DFT (PBEsol) gives YScGa$_{2}$N$_{4}$ (R3m) a lattice parameter along the a axis of 3.173 angstrom, a lattice parameter c of 30.48 angstrom, a calculated density of 6.172 g cm⁻³ and a mean nearest-neighbor separation of 2.206 angstrom.

HSE06 hybrid DFT gives ordered Ge$_{0.25}$Sn$_{0.75}$O$_{2}$ (Pmmm) a calculated band-gap energy of 2.51 eV.

DFT (PBEsol) gives Sr2MnFeO6 (P4/mmm) (+2.25% shear strain between [110] and [001]) a mean nearest-neighbor separation of 2.048 angstrom, a shortest Mn–X distance (X in the first shell) of 1.897 angstrom and a longest Mn–neighbour distance in the first coordination sphere of 1.906 angstrom.

Measurements on SiS2 (I-42d) find a volume of 21.34 Å³/atom (diffraction). PBE+D3(BJ) gives tetragonal silicon disulfide (I$\bar{4}$2d) an average volume per atom of 21.2 A^3/atom.

r2SCAN meta-GGA gives rubidium tetrafluoroferrate(III) (P4/mmm) (biaxially strained by +2% in the (001) plane) a strain-induced change in total energy of 6.131 meV/atom and a half-trace of the in-plane stress tensor (compression negative) of 2.910 GPa.

DFT (PBE) gives Cd$_{3}$B$_{2}$Pb$_{3}$C$_{2}$ (P$\bar{6}$m2) an average volume per atom of 19.8 A^3/atom.

PET-OMAD-S+D3(BJ) (machine-learned potential) gives In$_{3}$P$_{2}$As (Imm2) an average volume per atom of 25.5 A^3/atom.

LAK gives ordered Sn$_{0.5}$Si$_{0.5}$O$_{2}$ (R$\bar{3}$m) an electron band mass of 0.55 m₀.

DFT (PBE) predicts that trigonal GaVC₂ (P3m1) (under uniaxial strain of -1.5% in the [0001] direction) has a reciprocal of the direction-averaged inverse hole effective mass of 0.738 m₀, a strain-induced change in total energy of 1.892 meV/atom and a uniaxial normal stress (compression negative) of -3.225 GPa.

r2SCAN meta-GGA predicts that MgZrBi$_{2}$ (R$\bar{3}$m) (remark: doubtful: it includes the strain energy of another functional's geometry) has a formation enthalpy of -0.24 eV per atom.

r2SCAN meta-GGA predicts that Cu$_{2}$InGaO$_{4}$ (P$\bar{3}$m1) (applied [1$\bar{1}$00]–[0001] shear of +1.12%) has a calculated band-gap energy of 0.75 eV.

DFT-LDA gives Na$_{4}$PbO$_{3}$ (Cc) an average volume per atom of 16.2 A^3/atom.

As measured, GeO2 (P42/mnm) has a band gap of 4.68 eV (rutile, 10 K, optical absorption). HSE06@PBE gives rutile germania (P4$_{2}$/mnm) a calculated band-gap energy of 3.41 eV.

HSE06 hybrid DFT gives a two-dimensional crystal of chromium tribromide a calculated band-gap energy of 2.92 eV.

Experiment gives unstrained C (diamond, Fd-3m) a smallest direct gap of 7.2 eV (298 K). GW (G0W0 from PBE) predicts that C (Fd-3m) (+1% biaxial strain in the (111) plane) has a calculated minimum direct band gap of 7.248 eV.

DFT-LDA predicts that ZnSnO$_{2}$ (P4mm) (remark: doubtful: it includes the strain energy of another functional's geometry) has a formation enthalpy of -1.33 eV per atom.

DFT (PBE) gives vanadium borate (R$\bar{3}$c) (using the AlBO$_{3}$ cell parameters) a calculated band-gap energy of 0.00 eV.

Measurements on CuCl2 (C2/m) find a = 6.904, b = 3.3, c = 6.824 Å (298 K, powder X-ray diffraction, on the paper's own axes) and a density of 3.39 g/cm³ (293 to 298 K). rev-vdW-DF2 gives tolbachite (CuCl2) (C2/m) a lattice parameter along the a axis of 6.839 angstrom, a b of 3.316 angstrom, a lattice parameter c of 6.531 angstrom, a calculated density of 3.472 g cm⁻³, a mean nearest-neighbor separation of 2.286 angstrom and a lattice parameter β (conventional cell) of 119.8 °.

DFT (PBE) gives Ho2NiAs2 (P63/mmc) an average volume per atom of 20.5 A^3/atom.

PET-OMAD-S (machine-learned potential) predicts that InGaAlP$_{3}$ (P3m1) (-2.25% uniaxial deformation along [1$\bar{1}$00]) has a strain-induced change in total energy of 3.463 meV/atom and a uniaxial normal stress (compression negative) of -2.223 GPa.

PBE+U predicts that CaFeCO$_{4}$ (Cccm) has a lattice parameter along the a axis of 8.907 angstrom, a b of 14.51 angstrom and a lattice parameter c of 6.583 angstrom.

PET-OMAD-S (machine-learned potential) gives GeBiAsTe$_{4}$ (I$\bar{4}$m2) a formation enthalpy of 0.03 eV per atom.

DFT (PBEsol) gives KLaMg$_{2}$O$_{4}$ (P4/mmm) (biaxially strained by +3% in the (001) plane) a half-trace of the in-plane stress tensor (compression negative) of 8.441 GPa.

r²SCAN+rVV10 gives ordered In$_{0.125}$Ga$_{0.875}$Se (P3m1) (applied [1$\bar{1}$00]–[0001] shear of +2.4%) a reciprocal of the direction-averaged inverse hole effective mass of 0.305 m₀.

DFT (PBEsol) gives Cd$_{2}$HgS$_{3}$ (Imm2) (biaxially strained by -2.25% in the (001) plane) an average volume per atom of 24.6 A^3/atom.

DFT (PBE) predicts that Ti2MoN3 (I4/mmm) (at 16 GPa) has an average volume per atom of 9.3 A^3/atom.

rigid-ion Morse (force field) predicts that Ni2GeO4 (Fd-3m) (-0.8% biaxial strain in the (001) plane) has an average volume per atom of 10.1 A^3/atom.

GW (G0W0 from PBE) gives ordered Sn$_{0.125}$Ge$_{0.125}$Si$_{0.75}$ (P$\bar{4}$2m) (uniaxial [110] strain of +2.25%, laterally clamped) a calculated minimum direct band gap of 0.527 eV.

DFT (PBE) predicts that orthorhombic iron(II) disulfide (biaxially strained by -1% in the (001) plane) has a strain-induced change in total energy of 3.136 meV/atom and a half-trace of the in-plane stress tensor (compression negative) of -3.577 GPa.

DFT (PBEsol) predicts that cubic aluminum antimonide (biaxially strained by +2.4% in the (111) plane) has a lowest optical-branch frequency at the BZ center (negative for an imaginary mode) of 296.4 cm-1.

PET-MAD-S 1.6 (machine-learned potential) gives TiSi$_{5}$N$_{8}$ (I$\bar{4}$) a Hill shear modulus of 108.3 GPa, an E$_{Hill}$ of 282.0 GPa, a single-crystal elastic constant C11 of 325.4 GPa, a single-crystal elastic constant C12 of 225.5 GPa, a single-crystal elastic constant C13 of 188.5 GPa and a single-crystal elastic constant C33 of 296.2 GPa.

MS2 gives a sheet of Sn2SSe an ionization potential (IP) of 4.56 eV.